Computed values

Task: estimate the evGW0@r2SCAN result for Ba₂GeF₈ in C2/m, #12.
Answer: computed direct band gap 9.922 eV

Q: What does rev-vdW-DF2 give for Se in Pnnm, #58?
A: The computed band-gap energy is 0.46 eV.
Measurements on Se (hexagonal selenium, P3121) find a band gap of 1.8 eV (quoted experimental value).

Q: What does v2-sregTM give for Fe₃Pt₂Pd₃ in R3̄m, #166 (remark: not the ground state)?
A: The net magnetization is 1.36 μB/atom.

Task: estimate the mBEEF result for TiSn3S5Te3 in P3m1.
Answer: mean density of states in a window of roughly ±0.4 eV centred on EF 0.323 states/eV per atom